DFT results

| formula | space group | case | functional | result | lab value |
|---|---|---|---|---|---|
| rhombohedral sodium gadolinium sulfide (NaGdS2) | R-3m, no. 166 | - | LDA | crystallographic density D_x 4.679 g/cc; average distance from each atom to its closest neighbor 2.757 Å; a-axis lattice constant 3.944 Å; unit cell dimension c 19.32 Å; average distance from the Gd site to its 6 nearest neighbors 2.725 Å | a = 4.014, c = 19.878 Å (304 K, diffraction) |
| tetragonal ordered MgS0.25Te0.75 | P-4m2, no. 115 | - | PBE | crystallographic density D_x 3.412 g/cc; average distance from each atom to its closest neighbor 2.698 Å; a-axis lattice constant 4.478 Å; unit cell dimension c 12.43 Å; average distance from the Mg site to its 4 nearest neighbors 2.731 Å | - |
| trigonal MoCrN2 | P-3m1, no. 164 | - | PBEsol | crystallographic density D_x 8.238 g/cc; average distance from each atom to its closest neighbor 2.053 Å; a-axis lattice constant 2.766 Å; unit cell dimension c 5.354 Å; average distance from the Cr site to its 6 nearest neighbors 2.021 Å | - |
| monoclinic CoTi2ZrSi4 | Pm, no. 6 | - | PBEsol | crystallographic density D_x 5.000 g/cc; average distance from each atom to its closest neighbor 2.406 Å; a-axis lattice constant 4.937 Å; lattice parameter b 3.639 Å; unit cell dimension c 6.708 Å; angle between the a and c axes of the conventional cell 99.14 deg | - |
| tetragonal Al3Rh | P4/mmm, no. 123 | - | PBEsol | crystallographic density D_x 5.077 g/cc; average distance from each atom to its closest neighbor 2.645 Å; a-axis lattice constant 2.843 Å; unit cell dimension c 7.441 Å; average distance from the Rh site to its 12 nearest neighbors 2.667 Å | - |
| trigonal ordered Sn0.5Si0.5S2 | P-3m1, no. 164 | - | LDA | crystallographic density D_x 1.665 g/cc; average distance from each atom to its closest neighbor 2.230 Å; a-axis lattice constant 7.041 Å; unit cell dimension c 12.78 Å; mean distance between the S site and its first-shell neighbors 2.238 Å | - |
| Ag2AlSn | P-6m2 | - | PBEsol | crystallographic density D_x 7.378 g/cc; a-axis lattice constant 4.122 Å; average distance from the Ag site to its 8 nearest neighbors 2.755 Å | - |
| cubic PbTiO3 | Pm-3m | - | PBEsol | crystallographic density D_x 8.333 g/cc; average distance from each atom to its closest neighbor 2.124 Å; a-axis lattice constant 3.923 Å; average distance from the Ti site to its 6 nearest neighbors 1.962 Å | a = 3.961 Å (cubic perovskite); PbTiO3 (P4mm): density = 7.9 g/cm³ (single crystal) |
| NbMo | Cmmm | - | r2SCAN | crystallographic density D_x 9.408 g/cc; average distance from each atom to its closest neighbor 2.766 Å; a-axis lattice constant 3.217 Å; lattice parameter b 4.605 Å; unit cell dimension c 4.501 Å; average distance from the Nb site to its 14 nearest neighbors 2.972 Å | - |
| β-zirconium | - | - | r2SCAN | crystallographic density D_x 6.595 g/cc; average distance from each atom to its closest neighbor 3.102 Å; a-axis lattice constant 3.581 Å; minimum Zr–neighbor distance d_min 3.102 Å | density = 6.45 g/cm³ (β, high-temperature phase, first solid formed on freezing), a = 3.62 Å (β (bcc), high-temperature phase) |
| monoclinic W2AlAgO8 | C2/c, no. 15 | - | PBEsol | crystallographic density D_x 7.832 g/cc; average distance from each atom to its closest neighbor 1.882 Å; a-axis lattice constant 9.333 Å; lattice parameter b 11.49 Å; unit cell dimension c 4.987 Å; angle between the a and c axes of the conventional cell 90.92 deg | - |
| PtCoNi6 | R-3m | - | PBEsol | crystallographic density D_x 11.28 g/cc; average distance from each atom to its closest neighbor 2.374 Å; a-axis lattice constant 3.980 Å; unit cell dimension c 19.50 Å; average distance from the Pt site to its 8 nearest neighbors 2.487 Å | - |
| hexagonal SnAgLi | P63/mmc, no. 194 | - | PBE | crystallographic density D_x 6.394 g/cc; average distance from each atom to its closest neighbor 2.861 Å; a-axis lattice constant 4.796 Å; unit cell dimension c 6.090 Å; average distance from the Ag site to its 3 nearest neighbors 2.769 Å | - |
| PbSi3CGe3 | Pmm2 | - | PBEsol | crystallographic density D_x 5.357 g/cc; average distance from each atom to its closest neighbor 2.182 Å; a-axis lattice constant 3.882 Å; lattice parameter b 7.610 Å; unit cell dimension c 5.470 Å; average distance from the Pb site to its 2 nearest neighbors 2.363 Å | - |
| MgAgAs-type NiErSb | - | -1.5% biaxial strain in the (001) plane | PBEsol | crystallographic density D_x 9.643 g/cc; average distance from each atom to its closest neighbor 2.689 Å; shortest bond length from Er to its first coordination sphere 2.689 Å; longest Er–neighbour distance in the first coordination sphere 2.689 Å; perpendicular strain ε_⊥ along the (001) normal 0.764 % | - |
| double perovskite Pb2MgTeO6 | Fm-3m, no. 225 | +0.75% biaxial strain in the (001) plane | r2SCAN | crystallographic density D_x 8.564 g/cc; average distance from each atom to its closest neighbor 2.116 Å; shortest bond length from Te to its first coordination sphere 1.917 Å; longest Te–neighbour distance in the first coordination sphere 1.927 Å; perpendicular strain ε_⊥ along the (001) normal -0.615 % | - |
| orthorhombic Zr2CN | Pmmm, no. 47 | - | PBE | crystallographic density D_x 6.871 g/cc; average distance from each atom to its closest neighbor 2.325 Å | - |
| cubic manganese chromite (MnCr2O4) | F-43m, no. 216 | - | PBEsol | crystallographic density D_x 5.068 g/cc; average distance from each atom to its closest neighbor 1.988 Å; a-axis lattice constant 8.360 Å; average distance from the Cr site to its 6 nearest neighbors 1.986 Å | MnCr2O4 (cubic, Fd-3m): density = 4.97 g/cm³ (293 K) |
| tetragonal ordered In0.75Ga0.25S | I-42m, no. 121 | - | r2SCAN | crystallographic density D_x 4.586 g/cc; average distance from each atom to its closest neighbor 2.547 Å; a-axis lattice constant 7.859 Å; unit cell dimension c 6.359 Å; average distance from the S site to its 2 nearest neighbors 2.397 Å | - |
| tetragonal AlBiHgTe4 | I-4, no. 82 | - | PBEsol | crystallographic density D_x 6.560 g/cc; average distance from each atom to its closest neighbor 2.730 Å; a-axis lattice constant 6.200 Å; unit cell dimension c 12.47 Å; average distance from the Bi site to its 4 nearest neighbors 3.033 Å | - |
| orthorhombic InBNAs | Pmm2, no. 25 | - | PBEsol | crystallographic density D_x 5.660 g/cc; average distance from each atom to its closest neighbor 1.894 Å; a-axis lattice constant 2.625 Å; lattice parameter b 3.084 Å; unit cell dimension c 7.775 Å; average distance from the In site to its 2 nearest neighbors 2.325 Å | - |
| orthorhombic SnMgAs2 | Ima2, no. 46 | - | PBE | crystallographic density D_x 5.280 g/cc; average distance from each atom to its closest neighbor 2.763 Å; a-axis lattice constant 6.005 Å; lattice parameter b 7.812 Å; unit cell dimension c 7.853 Å; mean distance between the As site and its first-shell neighbors 3.029 Å | - |
| cubic Fe4C | Pm-3m, no. 221 | - | LDA | crystallographic density D_x 8.069 g/cc; average distance from each atom to its closest neighbor 1.974 Å; a-axis lattice constant 3.645 Å; average distance from the C site to its 6 nearest neighbors 1.823 Å | - |
| bct tin | I4/mmm, no. 139 | - | PBEsol | crystallographic density D_x 7.542 g/cc; average distance from each atom to its closest neighbor 3.255 Å; a-axis lattice constant 3.936 Å; unit cell dimension c 3.374 Å; average distance from the Sn site to its 14 nearest neighbors 3.466 Å | a = 3.182, c = 5.831 Å (diffraction); Sn (white, I41/amd): density = 7.304 g/cm³ (293.15 K) |